Calculated properties

Compound; Space group; System; Method; Remark; Result; lab value
Ta2AgCo3Ni2; #65; -; DFT (r2SCAN); -; elastic Debye temperature 424.6 K; -
SnSiSe; #129; -; hybrid DFT (HSE06); -; calculated band gap 0.00 eV; -
SrPdBr6; #148; -; GLLB-SC; -; mean electron mass 2.28 electron masses; -
Hf3Nb3Pt2; #25; -; hybrid DFT (HSE06); -; density of states within about 0.2 eV of the Fermi level 0.398 states/eV per atom; -
ErOCl; #129; -; DFT (PBEsol); -; energy of formation -2.94 eV per atom; ErOCl (phase not stated): formation enthalpy = -991 kJ/mol (298 K)
Cs2TlBr3; #71; -; DFT (r2SCAN); without LO-TO splitting; top optical phonon 93 cm⁻¹; -
RbInTe; #63; -; hybrid DFT (HSE06); doubtful: it includes the strain energy of another functional's geometry; energy of formation -0.77 eV per atom; -
S; I4/mmm; -; optB88-vdW; -; "density of states within about 0.2 eV of the Fermi level 0.343 states/eV per atom; mean Fermi velocity 8.385 10⁵ m/s"; -
In5AlP5Sb; #25; +1% uniaxial deformation along [100]; DFT (r2SCAN); -; mean electron mass 0.08 electron masses; -
Hf2NbNi4Ge4; Immm; -; hybrid DFT (HSE06); -; energy of formation -0.64 eV per atom; -
Na2MnSnSe4; I-4; -1.2% uniaxial strain along [001]; PBEsol+DMFT; -; "largest lasting moment of a d shell in the paramagnet 4.739 μB; largest instantaneous moment of a d shell 4.766 μB"; -
PtNi3S6; #148; R-3-ordered, unlike-pair fraction 50%; r²SCAN+rVV10; -; volume 15.3 Å³ per atom; -
MgZnHg4S6; Cm; -; DFT (PBEsol); -; volume 23.8 Å³ per atom; -
InGa4AlN6; #143; -0.5% uniaxial deformation along [0001]; DFT-LDA; -; volume 11.8 Å³ per atom; -
Mg4Li3Ge; #166; using the Mg4Ag3Ge cell parameters; DFT (r2SCAN); -; "mean distance to the nearest neighbour 2.839 Å; mean distance from the Li site to its first shell of neighbours 3.011 Å"; -
Ca4Sb2S; I4/mmm; -; r²SCAN+SOC; -; hole mass (harmonic mean over directions) 0.294 m_e; -
Na2CdBr4; #65; -2.25% uniaxial deformation along [001]; mTASK; -; median energy of the optical transitions 11.85 eV; -
Hg2Cd5S7; #119; -; hybrid DFT (HSE06); -; mean electron mass 0.14 electron masses; -
CaNi4Ga3; #166; -; MACE-MPA-0 (machine-learned potential); -; volume 15.3 Å³ per atom; -
LiAgC2N2; R-3m; -; hybrid DFT (HSE06); -; "onset of strong absorption (10 per μm) 3.161 eV; reflectance at 589 nm 12.30 %; refractive index at 589 nm 2.080; extinction coefficient at 589 nm 0.000; refractive index at 193 nm 1.995; extinction coefficient at 193 nm 0.542"; -
KAlTe2; #84; (001) plane strained biaxially by +1.5%; hybrid DFT (HSE06); -; strain normal to the (001) plane -0.275 %; -
diantimony tritelluride; #167; -; DFT (PBEsol); -; energy of formation 0.00 eV per atom; Sb2Te3 (R-3m): formation enthalpy = -59.05 kJ/mol, or -0.1224 eV/atom (powder, 298 K, EMF with glycerol electrolyte)
ScHfNO2; #24; (001) plane strained biaxially by +2%; hybrid DFT (HSE06); -; "longest distance from Hf to its first shell of neighbours 2.177 Å; strain normal to the (001) plane -1.533 %"; -
MnCu4Hg5; #123; (001) plane strained biaxially by +2.4%; PBEsol+DMFT; -; "largest lasting moment of a d shell in the paramagnet 3.667 μB; largest instantaneous moment of a d shell 3.755 μB"; -